| formula | symmetry | system | functional | remark | result | experiment |
|---|---|---|---|---|---|---|
| Fe₂Co₄InPb | R3̄m, #166 | - | SevenNet-0 (machine-learned potential) | - | elastic stiffness c44 28.87 GPa; Poisson's ratio (Voigt–Reuss–Hill average) 0.406; polycrystalline P-wave velocity 4.702 km/s; polycrystalline transverse sound velocity 1.868 km/s; Debye temperature derived from elastic moduli 264.0 K | - |
| Bi2TaSbO8 | Cm | +0.75% biaxial strain in the (010) plane | DFT (PBE) | - | conduction-band effective mass 1.01 mₑ | - |
| Mo2S3Se | - | sheet, +1% biaxial strain in its plane | DFT (PBE) | - | average nearest-neighbor distance 2.438 Å; out-of-plane distance between the outermost atoms 3.262 Å; minimum distance from S to its nearest neighbors 2.412 Å; maximum distance from S to its first-shell neighbors 2.428 Å | - |
| Ba₂SrTi₃O₉ | Cm, #8 | +0.5% biaxial strain parallel to (001) | rigid-ion Morse (force field) | doubtful | mean atomic volume 12.7 Å³ per atom | - |
| rock-salt lithium bromide | Fm3̄m, #225 | external pressure of 1.5 GPa | TPSS | - | conduction-band effective mass 0.34 mₑ | - |
| Mn3Fe4Ni | C2/m | - | SevenNet-0 (machine-learned potential) | doubtful: it relaxed to a cell whose proportions differ from the given one's by over 8% | mean atomic volume 11.3 Å³ per atom | - |
| Co₂Ni₂SiGe | P3m1, #156 | - | SevenNet-l3i5 (machine-learned potential) | - | GH 32.70 GPa; Young's modulus (Voigt–Reuss–Hill average) 93.33 GPa; elastic stiffness c11 320.1 GPa; elastic stiffness c12 236.3 GPa; elastic stiffness c13 125.8 GPa; elastic stiffness c33 321.2 GPa | - |
| cuprite (copper(I) oxide) | - | +2.4% biaxial strain parallel to (111) | r2SCAN meta-GGA | - | calculated electronic band gap 0.73 eV | unstrained Cu2O (cuprite, Pn-3m): band gap = 2.17 eV |